| Crystal | Symmetry | Case | Functional | Remark | Result | measured |
|---|---|---|---|---|---|---|
| orthorhombic As2CdSr2 | Cmc21 | - | PBEsol | - | average volume per atom 28.0 Å³/atom | volume = 28.52 Å³/atom (150 K, diffraction) |
| tetragonal Cl4Cs2F2Ge | I4/mmm | - | r2SCAN | without LO-TO splitting | ω_max(Γ) 594 1/cm | - |
| trigonal PbS3Sr2 | P-3m1 | - | PET-OMat-S (machine-learned potential) | - | average volume per atom 27.7 Å³/atom | - |
| tetragonal GeNi2SiZr2 | P4mm | - | WC | - | electronic density of states near the Fermi level (within about 0.2 eV) 0.570 states/eV per atom | - |
| Nb3Mo3RuRh | Pmm2 | - | r2SCAN | - | electronic density of states near the Fermi level (within about 0.2 eV) 0.985 states/eV per atom | - |
| trigonal Al3PSb2 | P3m1 | under 3 GPa | HLE17 | - | calculated E_g^dir 0.983 eV | - |
| B2 FeSi | - | - | LDA | - | average volume per atom 9.9 Å³/atom | - |
| orthorhombic As3GaIn3Sb | Amm2 | +3.6% (100) biaxial strain | r2SCAN | - | maximum distance from In to its first-shell neighbors 2.876 Å; relative change in the (100) interplanar spacing -1.942 % | - |
| cubic K2O6TeTi | Fm-3m | - | PBEsol | without LO-TO splitting | ω_max(Γ) 809 1/cm | - |
| Cu3Au-type Ir3Ta | - | under 8 GPa | PET-MAD-S 1.6 (machine-learned potential) | - | average volume per atom 14.5 Å³/atom | Ir3Ta (Pm-3m) at ambient pressure: volume = 14.70 Å³/atom (diffraction) |
| InAlGa2P4 | Pmm2 | - | PBEsol | - | direction-averaged optical dielectric constant 10.21; mean long-wavelength refractive index 3.195 | - |
| rhombohedral K2Li2P2Sr | R-3m | - | PBEsol | - | min. optical phonon freq. at Γ (imag. as negative) 69.16 1/cm | - |
| rhombohedral GaHfInMgO6 | R3 | - | r²SCAN+D3(BJ) | - | formation energy from the elements -2.68 eV/atom | - |
| tetragonal Co2RuW | P4/mmm | - | HSE12s | - | C13 208.6 GPa; C33 531.6 GPa; C44 235.2 GPa; polycrystalline Poisson's ratio ν (Hill average) 0.251; polycrystalline P-wave velocity 6.475 km s⁻¹; polycrystalline shear wave velocity 3.736 km s⁻¹ | - |
| cubic KNa2Sb | Fm-3m | - | r2SCAN | - | unit-cell parameter a 7.707 Å; D_calc 3.001 g/cc; mean nearest-neighbour distance 3.337 Å | a = 7.723 Å (DO3 type, cubic) |
| PoGa2S4 | I4/m | +1.2% biaxial strain in the (001) plane | PBEsol | - | total energy per atom referenced to zero strain 0.755 meV/atom; average in-plane stress (tensile positive) 0.410 GPa | - |